Computed values

compound; symmetry; case; functional; result; measured
silver aluminum tin telluride AgAl23Sn12Te12; P1; -; HSEsol; calculated band gap 0.8 eV; -
barium rhodium selenide BaRh2Se4; P2_1/m; -; the study of doping limits (r²SCAN, against HSE06's band edges); "p-type doping limit above the valence-band top -0.19 eV; n-type doping limit below the conduction-band bottom 0.68 eV"; -
zinc hydride ZnH2; I-42d; -; r2SCAN; "shear modulus 14 GPa; Young's modulus 31 GPa"; -
Sn3Cd5Ge2N10; I-4; -; HSE06; calculated band gap with spin-orbit coupling 1.07 eV; -
nickel scandium oxide NiSc2O4; P4_122; -; r²SCAN+U; "shear modulus 57 GPa; Young's modulus 154 GPa"; -
Ba2Mo2O5HF7; P1; -; r2SCAN; "shear modulus 14 GPa; Young's modulus 37 GPa"; -
Lu8Hf3Se18; C2; -; r²SCAN+D4; net magnetic moment 0.0 μB/atom; -
Fe5Co4 intermetallic; I4/mmm; -; r2SCAN; "shear modulus 110 GPa; Young's modulus 280 GPa"; -
alpha-V2CoO6; -; -; r²SCAN+U+rVV10; "largest atomic moment 2.56 μB; magnetisation 0.00 T; lead of parallel spins over the best other order -1 meV per magnetic atom"; ordered moment = 4.77 μB (for Co, 4 K, neutron powder diffraction), saturation moment per atom = 0.5 μB (powder, in a saturating field, 2 K, SQUID-VSM)
radium indium niobium oxide Ra2InNbO6; Fm-3m; -; r2SCAN; volume 15 Å³/atom; -
hafnium niobium selenide HfNb3Se2; C2/m; (101)-oriented surface; r²SCAN+rVV10; work function 3.9 eV; -
indium iodide InI; Cmcm; (101)-oriented surface; r²SCAN+rVV10; surface energy 0.2 J/m2; -